First-principles data

compound, symmetry, theory, volume [Å³ per atom], experimental value
FeRhPtCu, "P4mm, No. 99", DFT (r2SCAN), 13.4, -
MgFe₂F₆, "Cmmm, No. 65", r2SCAN+U, 11.8, -
Sr₂CdGe, "Fm3̄m, No. 225", DFT (r2SCAN), 30.0, -
Fe₃GaO₆, "Pc, No. 7", DFT (r2SCAN), 9.9, -
K₄MnCl₆, "Im3̄m, No. 229", r2SCAN+U+rVV10, 30.9, -
LiCo₂O₄, "Imma, No. 74", r2SCAN+U, 9.1, -
YFe₆Ga₆, "Immm, No. 71", DFT (r2SCAN), 14.2, -
Ra(N₃)₂, "P2₁/m, No. 11", DFT (r2SCAN), 17.4, -
ScTiCo₂H₆, "Amm2, No. 38", DFT (r2SCAN), 7.4, -
EuSnF₇, "P2₁, No. 4", DFT (r2SCAN), 15.5, "volume = 15.08 Å³/atom (293 K, diffraction)"
Rb3LiSb4O12, R3, DFT (r2SCAN), 16.6, -
BaPbCu₄O₆, "C222₁, No. 20", DFT (r2SCAN), 13.8, -
Cs₃V₇O₁₆, "R3m, No. 160", r2SCAN+U, 19.2, -
Sc₃P, "Pnma, No. 62", DFT (r2SCAN), 20.6, -
CoSeS, "P2₁3, No. 198", DFT-PBE, 15.2, -
C15 GdFe₂, -, DFT-PBE, 16.2, -
Li3SbS3, R3c, DFT (r2SCAN), 19.9, -
IF₃, "Pnma, No. 62", r2SCAN+D4, 16.8, -
Mo₃NiC₄, "Immm, No. 71", DFT (r2SCAN), 9.7, -
KRuF4, Cmcm, DFT (r2SCAN), 15.9, -
Na₂GeO₃, "C2/m, No. 12", r2SCANh, 10.3, Na2GeO3 (Cmc21): volume = 13.83 Å³/atom (diffraction)
ZrMn₅Zn₃Sn, "Cm, No. 8", r2SCAN+rVV10, 15.7, -
Gd₃Au₃Bi₄, "I4̄3d, No. 220", DFT (r2SCAN), 26.2, -
Cs₃SbS₃, "R3m, No. 160", DFT (r2SCAN), 38.1, -
Fe₂HfCl₁₀, "C2/m, No. 12", r2SCAN+rVV10, 24.1, -
CuCrSe₂, "P6₃mc, No. 186", DFT (r2SCAN), 19.1, CuCrSe2 (R3m): volume = 18.89 Å³/atom (diffraction)
Au₄Al, "I4/m, No. 87", DFT (r2SCAN), 17.0, Au4Al (P213): volume = 16.59 Å³/atom (diffraction)
LiVO₃, "Ama2, No. 40", r2SCAN+rVV10, 12.8, -
Pb2MnWO6, R-3, r2SCAN+U, 13.3, -
MnO₂, "Pnma, No. 62", r2SCAN+U, 9.4, MnO2 (P42/mnm): volume = 9.24 Å³/atom (diffraction)
KCaAlF₆, "P4₂/mmc, No. 131", DFT-PBE, 15.4, -
SrAgGe3, I4mm, DFT (r2SCAN), 22.0, -